Computed values

## InGaSe2 [P-6m2]
SevenNet-0+D3(BJ) (machine-learned potential) results
energy of formation: -0.52 eV/atom

## elemental ruthenium, biaxial ε_∥ = -1.2%, (11-20) plane
DFT (r2SCAN) results
volume: 13.3 Å³/atom
lab value: unstrained Ru (P63/mmc): volume 13.55 Å³/atom (diffraction)

## Mn2Ni4InSb [R-3m], -0.5% biaxial strain in the (0001) plane
DFT (PBE) results
net moment: 1.04 μB/atom

## Rb2CaH4 [I4/mmm], biaxial ε_∥ = -1%, (110) plane
DFT (r2SCAN) results
lattice constant a: 4.473 Å
lattice constant c: 14.63 Å
density: 2.440 g/cm³
mean distance to the nearest neighbour: 2.431 Å
shortest distance from Rb to its first shell of neighbours: 2.860 Å
longest distance from Rb to its first shell of neighbours: 3.189 Å
lab value: unstrained Rb2CaH4 (I4/mmm): a = 4.507, c = 14.863 Å (diffraction)